SnGeS₃, two-dimensional (2D) nanosheet, strained +2% along both in-plane axes / DFT (r2SCAN) / calculated direct band gap: 2.356 eV
ramsdellite TiO2 (Pnma) / hybrid DFT (HSE06) / calculated direct band gap: 4.270 eV / directionally averaged hole effective mass (harmonic mean): 1.598 m_0; vs experiment: TiO2 (anatase, I41/amd): smallest direct gap 3.5 eV, hole mass 0.8 m_e (298 K)
monoclinic ordered YTa₀.₅Nb₀.₅O₄ (P2, No. 3) / DFT (LDA) / calculated direct band gap: 3.784 eV
tetragonal ordered Zr₀.₅Ti₀.₅O₂ (I4̄m2, No. 119) / AM05 / calculated direct band gap: 2.471 eV; vs experiment: Zr0.5Ti0.5O2 (alloy, Pbcn): band gap 3.65 eV (diffuse reflectance at room temperature)
monoclinic Sn₄Se₃SC₄N₄F₄ (Pm, No. 6), ε_biax = +1.5% in the (001) plane / evGW0@r²SCAN / calculated direct band gap: 4.640 eV
cubic SnHg₃S₄ (P4̄3m, No. 215) / DFT (LDA) / calculated direct band gap: 0.971 eV
Sr3Al2O6 (I4/mmm), -1.2% biaxial strain in the (100) plane / MS0 / calculated direct band gap: 2.912 eV; vs experiment: unstrained Sr3Al2O6 (Pa-3): band gap 6.3 eV
Sr2ZrO2S2 (I4/mmm) / TASK / calculated direct band gap: 3.475 eV
orthorhombic SnPtO₄ (Cmmm, No. 65), ε_biax = -0.75% in the (100) plane / HSEsol / calculated direct band gap: 1.604 eV / E_strain: 2.613 meV per atom / mean in-plane stress σ∥ (positive = tensile): -5.132 GPa
AgCu2AsS4 (Pmn21) / DFT (PBEsol) (remark: doubtful: the gap is so narrow that the bands may be crossed or inverted) / calculated direct band gap: 0.056 eV
rhombohedral ordered Ba₀.₅Sr₀.₅TlI₃ (R3, No. 146) / PBEsol+D3 (remark: doubtful: it relaxed to a cell whose proportions differ from the given one's by over 8%) / calculated direct band gap: 3.528 eV
rhombohedral ZnS₂C₂Te₆F₆ (R3̄, No. 148) / HSE06+D3(BJ) / calculated direct band gap: 0.550 eV
O3-sodium cobalt oxide (R3̄m, No. 166) / DFT (r2SCAN) / calculated direct band gap: 1.824 eV
monoclinic ordered In₀.₆₂₅Ga₀.₃₇₅P₀.₅As₀.₅ (Cm, No. 8), ε_biax = +1% in the (010) plane / B3LYP / calculated direct band gap: 1.127 eV
monoclinic InSb₃S₃Te₃ (Pm, No. 6), in the BiSb₃S₃Te₃ lattice / HSE06+D3(BJ) / calculated direct band gap: 0.895 eV
β-magnesium molybdate / mBJ / calculated direct band gap: 4.520 eV; vs experiment: band gap 4.97 eV (single crystal, optical absorption edge)
rutile hafnium oxide / HSEsol / calculated direct band gap: 5.497 eV; vs experiment: HfO2 (phase not stated): smallest direct gap 5.9 eV
MgLi2SnS4 (P-42m) / DFT (r2SCAN) / calculated direct band gap: 2.277 eV
CuAu-ordered copper indium sulfide (P4̄m2, No. 115) / PBE0 / calculated direct band gap: 1.285 eV / median optical excitation energy: 6.021 eV; vs experiment: CuInS2 (I-42d): band gap 1.5 eV (optical absorption and thermoreflectance)
tetragonal KTlCl₄ (I4₁/a, No. 88), ε_biax = +4.5% in the (100) plane / DFT (LDA) / calculated direct band gap: 2.203 eV
CaBaTi2O6 (P4mm), on the lattice of CaPbTi2O6 / r²SCAN0 / calculated direct band gap: 5.155 eV
trigonal In₄Ga₂Se₅S (P3m1, No. 156), +1.2% strain applied along the [11̄00] axis / B3PW91 / calculated direct band gap: 1.426 eV
trigonal Pb₃ZnSeTe₃ (P3m1, No. 156) / MS2 / calculated direct band gap: 1.136 eV
rhombohedral Be₂Zn₃S₅ (R3m, No. 160) / DFT (PBEsol) / calculated direct band gap: 2.740 eV
orthorhombic chlorine (Cmce, No. 64), external pressure of 6 GPa / r²SCAN+D3(BJ) / calculated direct band gap: 2.625 eV
rhombohedral cadmium selenide (R3̄m, No. 166) / HSE06+D3 / calculated direct band gap: 1.343 eV / modulus of rigidity (Hill average): 11.30 GPa / Young's modulus (Voigt–Reuss–Hill average): 29.45 GPa / elastic stiffness coefficient c11: 75.06 GPa / elastic stiffness coefficient c12: 37.42 GPa / elastic stiffness coefficient c13: 7.38 GPa; vs experiment: CdSe (P63mc): band gap 1.8 eV (0 K), shear modulus 15.3 GPa, Young's modulus 42.17 GPa (polycrystal, 295 K, from pulse-echo speeds of sound)
Na4LiI5 (R-3m), -2% biaxial strain in the (11-20) plane / DFT (r2SCAN) / calculated direct band gap: 4.535 eV
monoclinic BaSrLaTaO₆ (Cm, No. 8) / rMS-RPBEl / calculated direct band gap: 4.136 eV
trigonal Mg₅HgS₄Se₂ (P3m1, No. 156), ε_biax = -1.5% in the (112̄0) plane / DFT (PBEsol) / calculated direct band gap: 1.160 eV
monoclinic MgAl₂Se₂S₂ (C2, No. 5) / DFT (r2SCAN) / calculated direct band gap: 3.246 eV
monoclinic Ca₂ZrSnS₆ (P2₁/c, No. 14), ε_biax = -0.8% in the (001) plane / HSE06@PBE / calculated direct band gap: 1.675 eV
triclinic ordered Cd₀.₃₇₅Hg₀.₆₂₅O (P1, No. 1), external pressure of 2 GPa / HSE06+D3(BJ) / calculated direct band gap: 1.572 eV